{"formula": "Mn2TmGe2", "sg": "I4/mmm", "xc": "PBEsol+SOC", "DOS within ~0.2 eV of E_F [states/eV per atom]": 2.276, "maximum site-projected spin moment [μB]": 2.086, "largest orbital moment magnitude on any atom [μB]": 2.280, "observed": "ordered moment = 6.63 μB (polycrystal, for Tm, 2 K, neutron powder diffraction)"}
{"formula": "In5P4Sb", "sg": "I-4m2", "case": "S replacing P (SP) (site 2 of 2), 25% S", "xc": "optB88-vdW", "theoretical electronic gap between occupied and empty levels [eV]": 0.000}